At the DFT (r2SCAN) level, a neutral S-on-N antisite defect (site 2 of 3) in VS2N3Br2 in P-1 (32-atom supercell) (remark: doubtful: differences from other cells or methods may come from unequal k-meshes, smearings or other settings) shows a largest local magnetic moment (spin contribution) of 0.947 Bohr magnetons.

According to HSE06+D3(BJ), an isolated sheet of V2Pt3S3Se7 in Cm (1-layer-thick film) has a largest local magnetic moment (spin contribution) of 1.260 Bohr magnetons.

According to DFT (r2SCAN), the (001) face of namansilite (NaMnSi2O6) (10.4 Å thick layer) has a largest local magnetic moment (spin contribution) of 3.550 Bohr magnetons.

Measurements on Fe3PO7 (R3m) find an ordered moment of 4.3 μB (rhombohedral, non-centrosymmetric, powder, for Fe). According to DFT (r2SCAN), grattarolaite (Fe3PO7) in R3m (remark: not the ground state) has a largest local magnetic moment (spin contribution) of 4.167 Bohr magnetons.

According to DFT (r2SCAN), the (010) face of GdScO3 in P2_1/m (7.7 Å thick layer) has a largest local magnetic moment (spin contribution) of 6.910 Bohr magnetons.

At the HSE12 level, the (001) face of Cr2AgS4 in C2/m (15.8 Å thick layer) shows a largest local magnetic moment (spin contribution) of 2.928 Bohr magnetons.

According to hybrid DFT (HSE06), the (100) face of VHfTaO6 in P4_2nm (9.5 Å thick layer) has a largest local magnetic moment (spin contribution) of 1.606 Bohr magnetons.

According to rVV10, NiC4N2H8O4 in C2/m has a largest local magnetic moment (spin contribution) of 1.591 Bohr magnetons.

At the DFT (r2SCAN) level, PuOBr in P4/nmm shows a largest local magnetic moment (spin contribution) of 4.982 Bohr magnetons.

According to vdW-DF2, CsVMo2O8 in P-3 has a largest local magnetic moment (spin contribution) of 1.591 Bohr magnetons.

At the r²SCAN+rVV10 level, the (11-20) face of NiCuF6 in R-3 (12.2 Å thick layer) shows a largest local magnetic moment (spin contribution) of 2.079 Bohr magnetons.

According to DFT (r2SCAN), Mg16C16GeN31 in R3m has a largest local magnetic moment (spin contribution) of 0.094 Bohr magnetons.